DFT results

Ta2Se5 [C2/m] was studied in r2SCAN, where its mean atomic volume equals 34.4 Å3/atom.

Within PBEsol, CoNiAl2 [P4/mmm] (-2.4% (110) biaxial strain) is found to have a net spin moment of 0.00 μ_B/atom.

half-Heusler ErNiSb (-0.75% (001) biaxial strain) was studied in MACE-MPA-0 (machine-learned potential), where its mean atomic volume equals 20.9 Å3/atom. In the lab, unstrained ErNiSb (F-43m) shows a volume of 20.55 Å³/atom (diffraction).

Ba2Si [Fm-3m] (+0.75% (001) biaxial strain) was studied in rSCAN (remark: doubtful: the gap is so narrow that the bands may be crossed or inverted), where its calculated band-gap energy equals 0.12 eV.

Zn3InAlO6 [R3m] (-2% (0001) biaxial strain) was studied in PET-OMAD-S (machine-learned potential), where its mean atomic volume equals 11.2 Å3/atom.

HgZn3Se2Te2 [Pm] was studied in PBEsol, where its E_f equals -0.42 eV atom⁻¹.

HfTa2NbO8 [Imm2] (ε_[010] = -3%, uniaxial) was studied in rev-vdW-DF2, where its average DOS within approximately ±0.4 eV of the Fermi level equals 0.368 states/eV per atom.

Within PBE, Si2CO6 [C222] is found to have a length of lattice vector a of 4.937 Å, a b-axis length of 8.202 Å, a unit-cell parameter c of 5.298 Å, a calculated density of 2.541 g cm⁻³ and a mean nearest-neighbour distance of 1.493 Å.

Within CHGNet 0.3.0 (machine-learned potential), InGaSb2 [P3m1] (-1% (0001) biaxial strain) is found to have a strain-induced change in total energy of 0.627 meV/atom and a mean biaxial stress (tension positive) of -0.298 GPa.

Within PBEsol, InCu3O2 [R-3m] (pressurized to 7.5 GPa) (remark: without LO-TO splitting) is found to have a maximum zone-center phonon frequency (no LO-TO splitting) of 609 cm⁻¹.

Cs2Pb2Cl3Br3 [P4mm] (pressurized to 1 GPa) was studied in PBEsol, where its relative volume change equals -4.337 %.

TiSiO4 [Cmmm] was studied in rigid-ion Morse (force field), where its min. optical phonon freq. at Γ (imag. as negative) equals 39.43 cm⁻¹.